First-principles data

| formula | symmetry | theory | volume [Å³/atom] | measured |
|---|---|---|---|---|
| VPd3Au2 | Cmmm | DFT-r2SCAN | 15.6 | - |
| Y3IrPtAgIn3 | P-6 | DFT-r2SCAN | 21.9 | - |
| La4N2TeSe2 | C2/m | r²SCAN+rVV10 | 28.3 | - |
| Zr8Co2Rh | C2/m | DFT-r2SCAN | 19.8 | - |
| Zr6CoNi | Amm2 | DFT-r2SCAN | 19.8 | - |
| WCrIr2 | Pmm2 | DFT-r2SCAN | 14.3 | - |
| Pt2Ag4Au5 | C2/m | DFT-r2SCAN | 16.9 | - |
| VN3S2Cl2 | P-1 | r²SCAN+rVV10 | 18.8 | - |
| SrPdO3 | Pnma | DFT-r2SCAN | 12.4 | - |
| YAgAu2 | Fm-3m | DFT-r2SCAN | 20.2 | - |
| SiOF2 | P2_1 | r²SCAN+rVV10 | 13.2 | - |
| Sc2ZnAl5 | Pbam | DFT-r2SCAN | 16.9 | - |
| U2Os3Si5 | C2/c | DFT-r2SCAN | 16.6 | - |
| Y5Co2Ag | I4/mcm | DFT-r2SCAN | 24.0 | - |
| Sr2LaAgTe4 | P2/m | r²SCAN+rVV10 | 34.3 | - |
| MnSe | P4/nmm | r²SCAN+rVV10 | 23.1 | MnSe (P63mc): volume 24.70 Å³/atom (diffraction) |
| Pd2AgAu | P4/mmm | DFT-r2SCAN | 16.1 | - |
| FeNiPt6 | P4/mmm | DFT-r2SCAN | 14.5 | - |
| MgInSn | I4mm | DFT-r2SCAN | 24.5 | - |
| CaCuSn | Pnma | DFT-r2SCAN | 22.0 | - |
| BaSe | R3m | r²SCAN+rVV10 | 36.0 | BaSe (Fm-3m): volume 35.94 Å³/atom (diffraction) |
| RbCe2Se3 | P63/mmc | r²SCAN+rVV10 | 30.8 | - |
| LaCe2RhPd2Pb3 | Amm2 | DFT-r2SCAN | 24.2 | - |
| Ba2Au2BiAs | P-6m2 | r²SCAN+rVV10 | 29.8 | - |